Calculated properties

When rhombohedral ordered Cs₀.₅K₀.₅H in No. 160 is calculated with B3LYP, the calculated direct gap Eg,dir is 4.123 eV. When orthorhombic ZnCoRuY₂ in No. 44 is calculated with r2SCAN+rVV10, the atomic volume is 18.7 Å³ per atom. We ran DFT (PBEsol) on tetragonal ZrYAs in No. 129 and found that its E_form is -1.07 eV per atom. When tetragonal HgIrCu₂ in No. 123 (lattice fixed to that of Cu₂IrZn) is calculated with hybrid DFT (HSE06), the calculated bandgap is 0.00 eV. We ran GAM on rhombohedral BiRb₂CsF₆ in No. 146 and found that its E_form is -2.72 eV per atom. We ran hybrid DFT (HSE06) on Sn2SiGe3 in Cm and found that its softest optical mode frequency at q = 0 (negative if unstable) is 66.67 cm-1. We ran PET-OMat-S (machine-learned potential) on monoclinic Na₃KSiCN₄ in No. 8 and found that its Debye temperature from elastic constants is 333.0 K. When Rb2HgZnF6 in Fm-3m is calculated with DFT (PBEsol) (remark: without LO-TO splitting), the highest phonon wavenumber at q = 0 (without LO–TO splitting) is 482 cm-1. When monoclinic ordered Cd₀.₅Hg₀.₅Se₀.₅Te₀.₅ in No. 6 is calculated with DFT (r2SCAN), the unit cell dimension a is 6.334 Å, the b-axis length is 4.513 Å, the unit-cell parameter c is 9.013 Å, the volumetric mass density is 6.697 g/cm3, the avg. NN distance rNN is 2.718 Å and the angle between the a and c axes of the conventional cell is 90.03 degrees. We ran DFT (PBEsol) on tetragonal Cu₂SrSiS₄ in No. 121 (remark: doubtful) and found that its conduction-band effective mass is 0.50 m0. We ran r2SCAN-L on fluorite-type In₂Pt and found that its atomic volume is 22.4 Å³ per atom. In the lab, it shows a volume of 21.37 Å³/atom (diffraction). We ran vdW-DF-cx on orthorhombic ordered Sr₀.₅Ca₀.₅Au in No. 38 and found that its D(E) averaged from about 0.2 eV below to about 0.2 eV above EF is 0.591 states/eV per atom and its mean Fermi speed is 5.159 10⁵ m/s. When Ag6P2O6SeS in R3 is calculated with DFT (LDA), the conduction-band effective mass is 0.29 m0. We ran OFR2 on Ga2AlSb3 in I-4m2 (+1.2% uniaxial strain along [100]) and found that its atomic volume is 28.7 Å³ per atom. We ran PET-OMAD-S (machine-learned potential) on tetragonal YSi₂TaO₈ in No. 82 and found that its C44 is 82.12 GPa, its Poisson's ratio (Voigt–Reuss–Hill average) is 0.305, its longitudinal sound velocity vl (polycrystalline) is 7.551 km/s, its transverse wave speed cT in a polycrystalline solid is 3.997 km/s and its Debye temperature from elastic constants is 619.8 K. We ran rev-vdW-DF2 on tetragonal Au₂TaMg in No. 139 (lattice fixed to that of MgTaIr₂) and found that its D(E) averaged from about 0.2 eV below to about 0.2 eV above EF is 0.529 states/eV per atom and its mean Fermi speed is 5.132 10⁵ m/s. We ran DFT (r2SCAN) on monoclinic Au₃Na₃H₄F₂ in No. 8 and found that its atomic volume is 15.0 Å³ per atom. We ran DFT (r2SCAN) on rock-salt yttrium nitride in No. 225 (+3.6% shear deformation between [001] and [110]) (remark: without LO-TO splitting) and found that its highest phonon wavenumber at q = 0 (without LO–TO splitting) is 203 cm-1. We ran PET-MAD-S 1.6 (machine-learned potential) on tetragonal AuMoZr₂ in No. 123 (+1.5% shear deformation between [100] and [001]) and found that its strain energy is 0.741 meV per atom and its τ is 0.764 GPa. When triclinic ordered BaTe₁.₅S₀.₅ in No. 1 is calculated with DFT (PBEsol), the Voigt–Reuss–Hill shear modulus is 9.33 GPa, the Young's modulus (Voigt–Reuss–Hill average) is 25.35 GPa, the highest Γ-point phonon frequency of the simulation cell is 259.2 cm-1, the Poisson's ratio (Voigt–Reuss–Hill average) is 0.359, the longitudinal sound velocity vl (polycrystalline) is 2.853 km/s and the transverse wave speed cT in a polycrystalline solid is 1.337 km/s. When NbTi5C6 in P-3m1 is calculated with DFT (r2SCAN), the E_form is -1.00 eV per atom. We ran hybrid DFT (HSE06) on Ir2CuAl in P4/mmm (remark: doubtful: it includes the strain energy of another functional's geometry) and found that its E_form is -0.44 eV per atom. When half-Heusler IrTiAs is calculated with mBEEF, the reciprocal of the direction-averaged inverse hole effective mass is 0.388 m0. When tetragonal Mg₄KAs₃ in No. 123 (lattice fixed to that of KMg₄Sb₃) is calculated with M06-HF, the calculated bandgap is 5.13 eV. When tetragonal MoTiCN in No. 99 is calculated with MACE-MPA-0 (machine-learned potential) (remark: without LO-TO splitting), the highest phonon wavenumber at q = 0 (without LO–TO splitting) is 629 cm-1. When cubic AlY₃C in No. 221 is calculated with DFT (PBEsol) (remark: doubtful: differences from other cells or methods may come from unequal k-meshes, smearings or other settings; without LO-TO splitting), the highest phonon wavenumber at q = 0 (without LO–TO splitting) is 314 cm-1. We ran PBEsol+D3 on monoclinic Mg₆TeS₅ in No. 8 and found that its calculated direct gap Eg,dir is 2.203 eV. We ran DFT (PBEsol) on triclinic CdZn₃Mg₂S₂Se₄ in No. 1 and found that its softest optical mode frequency at q = 0 (negative if unstable) is 49.53 cm-1. When tetragonal barium gallate in No. 88 is calculated with HISS+SOC (remark: without LO-TO splitting), the highest phonon wavenumber at q = 0 (without LO–TO splitting) is 714 cm-1. When HfTiRuPtSb2 in Cc (+0.8% uniaxial strain along [010]) is calculated with PET-MAD-S 1.6 (machine-learned potential), the atomic volume is 20.2 Å³ per atom. When rhombohedral SnHg₂Pb₄Te₇ in No. 160 is calculated with DFT (r2SCAN), the atomic volume is 32.5 Å³ per atom. We ran hybrid DFT (HSE06) on monoclinic ZnAuNi₂ in No. 12 (remark: doubtful: the cell isn't fully relaxed) and found that its atomic volume is 13.7 Å³ per atom.